Formula & Symmetry & measured & Method & Bulk modulus B [GPa] \\
\hline
CdPt3O7 & R-3 & - & r2SCAN meta-GGA & 86 \\
TlSbO2 & Pbcm & - & GGA-PBEsol & 21 \\
Cu4Mg2HfTiO8 & C2 & - & r2SCAN meta-GGA & 141 \\
Ti$_4$Pd & #139 & - & r2SCAN meta-GGA & 126 \\
Cu3Ga2CrO6 & P63/mcm & - & r2SCAN+U & 172 \\
FeTi$_6$TaO$_{16}$ & #12 & - & r2SCAN+U & 231 \\
Fe$_2$NiPd & #123 & - & r2SCAN meta-GGA & 184 \\
SrCrO$_2$ & #123 & - & r2SCAN+U & 119 \\
AlCrV$_2$O$_8$ & #12 & - & r2SCAN+U & 115 \\
CaPbSe$_2$ & #141 & - & r2SCAN+rVV10 & 54 \\
K$_2$Cu$_3$(SeO$_3$)$_4$ & #12 & - & r2SCAN+U & 55 \\
Zr$_2$Co$_2$SnTe & #26 & - & r2SCAN+rVV10 & 127 \\
GeSi$_2$N$_4$ & #227 & - & GGA-PBEsol & 280 \\
LiCuFeSnS$_4$ & #82 & - & r2SCAN+U & 57 \\
Sr$_2$BiF$_2$ & #139 & - & r2SCAN+rVV10 & 49 \\
Cr$_2$AlB$_2$ MAB phase & - & - & GGA-PBEsol & 243 \\
AgScS$_2$ & #160 & - & r2SCAN+rVV10 & 76 \\
YScTe$_2$Se$_2$ & #4 & - & r2SCAN meta-GGA & 42 \\
BaMn$_2$Ge$_2$ & #139 & - & r2SCAN meta-GGA & 57 \\
ScHfTi & #187 & - & r2SCAN meta-GGA & 79 \\
NaCaPbInSe$_4$ & #74 & - & r2SCAN meta-GGA & 51 \\
LuCuO$_3$ & #2 & - & r2SCAN+U+rVV10 & 164 \\
BeCo$_2$O$_4$ & #74 & - & r2SCAN meta-GGA & 237 \\
Ba3IrBi & Cmcm & - & r2SCAN+rVV10 & 27 \\
Fe$_2$TeO$_6$ & #136 & - & r2SCAN+U & 203 \\
HfTiO4 & Cmmm & HfTiO4 (columbite-type (alpha-PbO2), disordered cations, Pbcn): bulk modulus = 147 GPa (ceramic, 300 K, high-pressure x-ray diffraction) & r2SCAN+U & 232 \\
Hf3Se & Cmcm & - & r2SCAN meta-GGA & 128 \\
Ba$_8$O$_7$ & #225 & - & r2SCAN+rVV10 & 65 \\
orthorhombic HfMo$_2$O$_8$ & - & - & r2SCAN+rVV10 & 63 \\
ZrSnO$_4$ & #13 & - & r2SCAN meta-GGA & 178 \\
Sr$_4$Mg$_8$In$_3$Ga$_3$Al$_2$N$_{16}$ & #6 & - & r2SCAN meta-GGA & 122 \\
half-Heusler MnIrSb & F-43m & - & r2SCAN meta-GGA & 138 \\